Task: estimate the DFT (PBEsol) result for orthorhombic Co₇Fe₃ in Amm2 (+2% equibiaxial strain in (001), other strain components zero).
Answer: net magnetic moment μ 1.8 μ_B/atom

Task: estimate the DFT (PBEsol) result for VSi3 in Pm-3n.
Answer: net magnetic moment μ 0.3 μ_B/atom

Task: estimate the WC result for hexagonal SnFeMo in P6₃/mmc (biaxial ε∥ = -3%, (0001) plane).
Answer: net magnetic moment μ 0.0 μ_B/atom

Q: What does DFT-LDA give for cubic SnFe₃ in Pm-3m?
A: The net magnetic moment μ is 1.7 μ_B/atom.
In the lab, SnFe3 (P63/mmc) shows a net moment of 1.7 μB/atom (at 2 K, by SQUID magnetometry, on a single crystal).

Q: What does revTPSS give for hexagonal manganese bismuth in P6₃/mmc (at 6 GPa)?
A: The net magnetic moment μ is 1.7 μ_B/atom.
As measured, MnBi (NiAs type, P63/mmc) at ambient pressure has a saturation moment per atom of 1.98 μB (annealed above 200 C).

Task: estimate the DFT (PBEsol) result for VCrSe2 in C2/m (+2% biaxial strain in the (001) plane, other dimensions held).
Answer: net magnetic moment μ 0.0 μ_B/atom

Q: What does DFT (PBE) give for tetragonal Ni₆CoMn in P4/mmm (biaxial ε∥ = -1.6%, (001) plane)?
A: The net magnetic moment μ is 1.1 μ_B/atom.

Q: What does DFT (PBE) give for tetragonal AlFeLa₂O₆ in P4/mmm (remark: doubtful)?
A: The net magnetic moment μ is 0.2 μ_B/atom.

Q: What does DFT-LDA give for trigonal Mg₅CoO₆ in P3m1?
A: The net magnetic moment μ is 0.2 μ_B/atom.

Task: estimate the DFT (PBEsol) result for tetragonal SRO in I4/mcm (+2.4% strain applied along the [100] axis).
Answer: net magnetic moment μ 0.3 μ_B/atom
As measured, unstrained SrRuO3 (orthorhombic distorted perovskite (GdFeO3 type), Pnma) has a saturation moment per atom of 0.28 μB (high-field magnetization).

Task: estimate the DFT (PBE) result for orthorhombic TiZnMnO₄ in Imma (+0.75% strain applied along the [001] axis).
Answer: net magnetic moment μ 0.7 μ_B/atom

Task: estimate the DFT-LDA result for monoclinic MnMg₂Se₃ in C2/m.
Answer: net magnetic moment μ 0.0 μ_B/atom

Q: What does DFT (PBE) give for orthorhombic Co₁₁Ru in Pmm2?
A: The net magnetic moment μ is 1.5 μ_B/atom.

Task: estimate the DFT (PBEsol) result for tetragonal AlMn₂ScC in P4/mmm (AFM, alternating (100) planes).
Answer: net magnetic moment μ 0.0 μ_B/atom

Task: estimate the DFT (PBE) result for orthorhombic CoVAs in Pnma.
Answer: net magnetic moment μ 0.0 μ_B/atom

Task: estimate the HSEsol result for trigonal NbZr₄CrN₆ in P-3m1.
Answer: net magnetic moment μ 0.2 μ_B/atom

Task: estimate the r2SCAN+rVV10 result for hexagonal Fe₂AsI in P-6m2.
Answer: net magnetic moment μ 1.3 μ_B/atom

Task: estimate the DFT (PBE) result for ferberite (iron tungstate) (AFM, alternating (001) planes).
Answer: net magnetic moment μ 0.0 μ_B/atom

Task: estimate the LDA (VWN) result for tetragonal NiIn₂Co in P4/mmm.
Answer: net magnetic moment μ 0.2 μ_B/atom

Q: What does LDA+U give for NdGa3 in Pm-3m?
A: The net magnetic moment μ is 0.0 μ_B/atom.

Task: estimate the DFT (PBE) result for Mn2Fe2Co10NiPd in I4/mmm (+2% biaxial strain in the (001) plane).
Answer: net magnetic moment μ 1.5 μ_B/atom

Task: estimate the DFT (PBEsol) result for cubic WFe₇ in Im-3m.
Answer: net magnetic moment μ 1.7 μ_B/atom

Task: estimate the DFT (PBE) result for tetragonal SnRu₂PbO₆ in P4/mmm (remark: doubtful).
Answer: net magnetic moment μ 0.4 μ_B/atom

Q: What does DFT (PBE) give for trigonal CrHfN₂ in P-3m1?
A: The net magnetic moment μ is 0.6 μ_B/atom.

Q: What does DFT (PBE) give for cubic Cr₂SrBaO₆ in Fm-3m?
A: The net magnetic moment μ is 0.0 μ_B/atom.

Q: What does DFT-LDA give for trigonal TaMnP₂ in P-3m1?
A: The net magnetic moment μ is 0.4 μ_B/atom.

Q: What does r2SCAN+rVV10 give for triclinic Re₂Se₄Cl₅ in P1?
A: The net magnetic moment μ is 0.1 μ_B/atom.

Q: What does DFT (PBE) give for monoclinic SrEuO₂ in P2/m (+2.4% strain applied along the [001] axis)?
A: The net magnetic moment μ is 1.7 μ_B/atom.

Task: estimate the PBE+U result for rhombohedral MnSr₄O₆ in R-3c.
Answer: net magnetic moment μ 0.3 μ_B/atom

Task: estimate the DFT (PBEsol) result for monoclinic sodium nickel oxide in P2₁/c (+3% equibiaxial strain in (001), other strain components zero).
Answer: net magnetic moment μ 0.2 μ_B/atom

Q: What does r2SCAN meta-GGA give for hexagonal AgCo in P-6m2 (remark: doubtful)?
A: The net magnetic moment μ is 0.9 μ_B/atom.

Q: What does DFT (PBEsol) give for GeNi2O4 in I-42m (on the lattice of GeCu2O4)?
A: The net magnetic moment μ is 0.0 μ_B/atom.